Computed values

crystal; symmetry; system; measured; theory; volume [Å³/atom]
ZrPdSn; P63mc, hexagonal; -; ZrPdSn (F-43m): volume = 21.05 Å³/atom (diffraction); HSE; 20
Ga2AlN3; I-4m2, tetragonal; (110) biaxial strain, ε = -2.25%; -; mBEEF; 11
SrAl4O7; C2/c, monoclinic; -1% uniaxial strain parallel to [010]; unstrained SrAl4O7 (C2/c): volume = 13.03 Å³/atom (diffraction); rigid-ion Morse (force field); 12
cubic BAs; F-43m; -; volume = 13.63 Å³/atom (diffraction); GFN1-xTB (tight binding); 13